{"formula": "AlHf2Si2", "sg": "No. 71", "xc": "r²SCAN", "magnetic moment [Bohr magnetons per atom]": 0.00}
{"formula": "Li2MgSi", "sg": "No. 215", "xc": "r²SCAN", "magnetic moment [Bohr magnetons per atom]": 0.00}
{"formula": "C14 Laves phase Co2Nb", "xc": "r²SCAN", "magnetic moment [Bohr magnetons per atom]": 1.27}
{"formula": "MgMoN2", "sg": "No. 194", "xc": "r²SCAN", "magnetic moment [Bohr magnetons per atom]": 0.00}
{"formula": "B2FeMn", "sg": "No. 26", "measured": "B2FeMn (alloy, Pnma): saturation moment per atom = 0.6816 μB (magnetometry)", "xc": "r²SCAN", "magnetic moment [Bohr magnetons per atom]": 1.09}
{"formula": "Fe2P-type Pd2Si", "xc": "r²SCAN", "magnetic moment [Bohr magnetons per atom]": 0.00}
{"formula": "AlBe4Ni", "sg": "No. 216", "xc": "r²SCAN", "magnetic moment [Bohr magnetons per atom]": 0.00}
{"formula": "Lu3Os4Si13", "sg": "Pm-3n", "xc": "r²SCAN", "magnetic moment [Bohr magnetons per atom]": 0.00}
{"formula": "O4VW", "sg": "No. 60", "xc": "r2SCAN+U+rVV10", "magnetic moment [Bohr magnetons per atom]": 0.50}
{"formula": "S2Sc4Si", "sg": "No. 36", "xc": "r²SCAN", "magnetic moment [Bohr magnetons per atom]": 0.00}
{"formula": "AlFeH6Na", "sg": "No. 216", "xc": "r²SCAN", "magnetic moment [Bohr magnetons per atom]": 0.00}
{"formula": "Y3AlN", "sg": "Pm-3m", "xc": "r²SCAN", "magnetic moment [Bohr magnetons per atom]": 0.00}
{"formula": "InPPt5", "sg": "No. 123", "xc": "r2SCAN+rVV10", "magnetic moment [Bohr magnetons per atom]": 0.00}
{"formula": "Ga6Mn2Zr3", "sg": "No. 59", "xc": "r²SCAN", "magnetic moment [Bohr magnetons per atom]": 0.00}
{"formula": "Cs2MoS4", "sg": "Pnma", "xc": "r2SCAN+rVV10", "magnetic moment [Bohr magnetons per atom]": 0.00}
{"formula": "Ba2CaP2", "sg": "No. 72", "xc": "r2SCAN+rVV10", "magnetic moment [Bohr magnetons per atom]": 0.00}